Simulation summary

Crystal	Symmetry	Case	experimental value	Functional	Remark	Result
Hf3Nb3Al2C4	P3m1, trigonal	-	-	SevenNet-l3i5 (machine-learned potential)	-	Hill-averaged shear modulus G_H 83.56 GPa; VRH Young's modulus 216.2 GPa; elastic constant C11 304.2 GPa; elastic constant C12 122.2 GPa; elastic constant C13 116.3 GPa; elastic constant C33 258.4 GPa
ordered CaS0.5Se0.5	P-6m2, hexagonal	-	-	GGA-PBE	-	Hill-averaged shear modulus G_H 13.04 GPa; VRH Young's modulus 35.34 GPa
EuPdPtAs2	P4/nmm, tetragonal	+3% biaxial strain in the (001) plane	-	GGA-PBE	-	lattice strain perpendicular to the (001) planes -3.516 %
In3ScO6	R32	-	-	HSEsol	doubtful: it includes the strain energy of another functional's geometry	relative energy vs. R3 ordering -0.522 meV per atom
I-AuBr	-	-	a = 6.94, c = 9.252 Å (diffraction); AuBr (phase not stated): density = 7.9 g/cm³	PBE+D3(BJ)	-	a-axis lattice constant 7.021 Å; crystal density 8.166 g/cm^3
Pb3SSe2	P-3m1, trigonal	-	-	GGA-PBEsol	-	bulk elastic modulus 54 GPa
MnCo	P-6m2, hexagonal	on the lattice of TiCo	-	optB88-vdW	-	net spin moment 2.18 μB/atom
HfZrSnS6	P3m1, trigonal	-	-	SCAN	doubtful: it includes the strain energy of another functional's geometry	formation energy from the elements -0.99 eV per atom
TaVO4	Cmmm	-	-	DFT-LDA	-	DOS at the Fermi level 0.578 states/eV per atom; DOS spin polarization near E_F 88.46 %; max. atomic spin moment m_s 1.397 μ_B
BiSbS3	-	freestanding sheet, +0.75% uniaxial strain in its plane, at right angles to a shortest lattice vector	-	HSE06@PBE	-	calculated E_g 1.35 eV
TlAsGe2N4	I-4, tetragonal	-	-	DFT-LDA	doubtful: the average over energy may be far from the value at the Fermi level itself, and can even change the other way	near-Fermi-level density of states (DOS, window half-width ≈ 0.2 eV) 0.687 states/eV per atom
BeCd4Zn3S8	Pm, monoclinic	-	-	PBE+D3	doubtful: it includes the strain energy of another functional's geometry	formation energy from the elements -0.75 eV per atom
ZrMo2O8	P-3m1	+1.5% biaxial strain in the (0001) plane, other dimensions held	-	vdW-DF-cx	-	calculated smallest direct gap 3.179 eV
C16 Zr2Ni	I4/mcm	-1.5% biaxial strain in the (100) plane	-	EAM (force field)	-	E(ε) − E(0) 2.253 meV per atom; mean in-plane stress σ_∥ (positive = tensile) -1.447 GPa
CoAg2Al3	P3m1, trigonal	-3% uniaxial strain along [1-100], other dimensions held	-	GGA-PBE	-	near-Fermi-level density of states (DOS, window half-width ≈ 0.2 eV) 0.506 states/eV per atom; DOS spin polarization near E_F -16.58 %; max. atomic spin moment m_s 0.535 μ_B; E(ε) − E(0) 6.769 meV per atom; uniaxial tensile stress (negative in compression) -4.890 GPa
MgCdZn4O6	P2/m, monoclinic	-0.8% biaxial strain in the (001) plane	-	HSE06@PBE	-	calculated smallest direct gap 2.752 eV